- HgS (#186), initially P63mc, polymorph 2: PBEsol V/N 25.5 Å^3/atom [lab value: HgS (F-43m): volume 25.05 Å³/atom (diffraction)]
- Ag₂NbO₆Ta (#146), (0001) in-plane biaxial strain of +1%: PBE V/N 12.7 Å^3/atom
- α-Ti (#194): PET-OMAD-S (machine-learned potential) V/N 16.7 Å^3/atom [lab value: volume 17.66 Å³/atom (diffraction)]
- Ni2GaAl (P4/mmm): PBE V/N 12.3 Å^3/atom
- Si₂TiZr (#31): MACE-MPA-0 (machine-learned potential) V/N 16.2 Å^3/atom
- Rb4NCl (C2/m), -3.6% biaxial strain in the (001) plane: PBEsol V/N 43.1 Å^3/atom
- InS₂Se₂Ta (#6), (100) in-plane biaxial strain of -0.5%: LDA V/N 22.2 Å^3/atom
- SiTa (P63/mmc): SevenNet-l3i5 (machine-learned potential) (remark: doubtful: it relaxed to a cell whose proportions differ from the given one's by over 8%) V/N 16.4 Å^3/atom
- MoSTe₃W (#156), (0001) in-plane biaxial strain of +2.4%: rev-vdW-DF2 V/N 24.1 Å^3/atom
- CdMg₂SSe₂ (#36): PET-OMAD-S (machine-learned potential) V/N 25.6 Å^3/atom
- AgAu₇ (#47), +0.75% [001] uniaxial strain: r²SCAN V/N 17.5 Å^3/atom
- HfMgO₆PbZr (#82): MACE-MPA-0+D3(BJ) (machine-learned potential) V/N 13.0 Å^3/atom